Simulation summary

compound  symmetry  experimental value  functional  cell volume per atom [Å³/atom]
SrPbNiWO<sub>6</sub>  #216  -  r²SCAN  12.4
Pd<sub>4</sub>Ni<sub>2</sub>Si<sub>3</sub>  #38  -  PBEsol  12.9
β-GaS  P63/mmc  volume 21.57 Å³/atom (diffraction)  PBE+D3(BJ)  21.5
Ba2Ag4HfZrO8  P-1  -  PBE  18.7
HfPtSe4  C2/m  -  PET-MAD-S 1.6+D3(BJ) (machine-learned potential)  23.5
Fe<sub>4</sub>Pt<sub>2</sub>NiPdB<sub>4</sub>  #38  -  PET-OMat-S (machine-learned potential)  10.4
Cs<sub>3</sub>RbH<sub>4</sub>  #221  -  PBE+D3  31.0
SrCdSbF  #129  -  PET-MAD-S 1.6 (machine-learned potential)  23.7